Computed values

Cs2HfCl6 (Fm-3m)
functional: SevenNet-l3i5 (machine-learned potential)
formation energy from the elements: -2.08 eV atom⁻¹

hexagonal LiIO3, nitrogen substitutional on oxygen (N_O), 5.56% N doping
functional: DFT (PBEsol)
lattice constant a: 5.401 angstrom
unit-cell parameter c: 5.023 angstrom
mean distance between the dopant and its 3 nearest neighbours: 2.094 angstrom
volume change per atom: -0.250 %

Sn2SiGeO8 (Pm)
functional: MACE-MPA-0 (machine-learned potential)
Hill shear modulus: 109.3 GPa
VRH Young's modulus: 277.9 GPa
highest Γ-point phonon frequency of the simulation cell: 794.5 1/cm
mixing enthalpy with respect to Pmn21 SnSiO4 and Pmn21 SnGeO4: 0.636 meV/atom

Li2IrReO6 (R3), neutral Li interstitial, 40-atom cell
functional: RPBE
remark: doubtful
total spin moment per cell: 0.076 μ_B
maximum spin magnetic moment on a single atom: 0.014 μ_B

Li2GeO3 (110) (Cmc21), 9.5 Å thick
functional: DFT (PBEsol)
E_vac − E_VBM: 6.01 eV

tetragonal scheelite BiVO4 (001) (I41/a), 11.6 Å thick
functional: DFT (PBEsol)
calculated energy gap: 2.08 eV

Ni3S4 (Fd-3m), neutral S vacancy, 28-atom cell
functional: DFT (PBE)
N(E) within ~0.4 eV of EF: 0.587 states/eV per atom

Pb4SnS5 (100) (I4/mmm), 6.3 Å thick
functional: DFT (PBE)
calculated energy gap: 0.00 eV
expt.: bulk Pb0.8Sn0.2S (alloy, Pnma): band gap = 1.22 eV (295 K, diffuse reflectance)

zinc-blende BP (F-43m), (110) surface, 6.4 Å film
functional: DFT-LDA
EA: 5.43 eV

BiSbSTe2 (C2/m), 2D sheet, thickness of 2 layers
functional: PBE+D3(BJ)
mean NN distance: 2.951 angstrom
vertical height h between the lowest and highest atoms: 16.76 angstrom
mean interlayer d-spacing: 9.777 angstrom

ordered GaP0.5As0.5 (C2/m)
functional: DFT (PBE)
formation energy from the elements: -0.25 eV atom⁻¹

rhombohedral CsGeCl3 (R3m), (11-20) surface, 11.6 Å film
functional: DFT (PBE)
E_vac − E_VBM: 5.81 eV

calcite-type LuBO3
functional: HSE06@PBE
calculated largest Eg near the Fermi energy: 7.148 eV
calculated gap between the highest occupied and lowest unoccupied levels: 7.148 eV

Ga3Al3As2N4 (Cm)
functional: DFT (PBEsol)
average distance between N and its 4 nearest neighbours: 1.953 angstrom
average distance between As and its 4 nearest neighbours: 2.427 angstrom

SnSiS2Se2 (Pm)
functional: revPBE+D3(BJ)
remark: doubtful: it includes the strain energy of another functional's geometry
formation energy from the elements: -0.48 eV atom⁻¹

LaBiAl2O6 (I-42m)
functional: SevenNet-0 (machine-learned potential)
remark: doubtful: the cell and its end members may not have kept one structure
mixing enthalpy with respect to I4/mcm LaAlO3 and I4/mcm BiAlO3: 7.244 meV/atom